AgCuUSr₂S₅ (#8) | optPBE-vdW | largest local magnetic moment (spin contribution): 1.999 μ_B
SrCaAgBi (F-43m), neutral Bi-on-Ca antisite, 32-atom cell | DFT-r2SCAN | largest local magnetic moment (spin contribution): 0.302 μ_B
HfVO₄ (hafnium vanadium oxide), (001) film, ~10 Å slab cut parallel to {110} of the tetragonal parent structure, with Se occupying the outermost O sites | mBEEF | largest local magnetic moment (spin contribution): 1.817 μ_B
NbSmNaKO₅(100) (#129), t_film = 5.6 Å | HISS | largest local magnetic moment (spin contribution): 4.857 μ_B
PdRb₂SSe (#44), neutral palladium vacancy, 35 atoms per supercell | HISS | largest local magnetic moment (spin contribution): 0.339 μ_B
ErAgW₂O₈ (erbium silver tungsten oxide) (#12) | MS1 | largest local magnetic moment (spin contribution): 2.905 μ_B
Ba₂SrFeO₆ (barium strontium iron oxide) (#87), (100) surface, t_film = 5.9 Å | DFT-HSE06 | largest local magnetic moment (spin contribution): 2.335 μ_B
beta-Cu2V2O7 (C2/c) | DFT-HSE06 (remark: not the ground state) | largest local magnetic moment (spin contribution): 0.773 μ_B [lab value: Cu2V2O7 (Fdd2): ordered moment 0.84 μB (for Cu, 5 K, neutron powder diffraction)]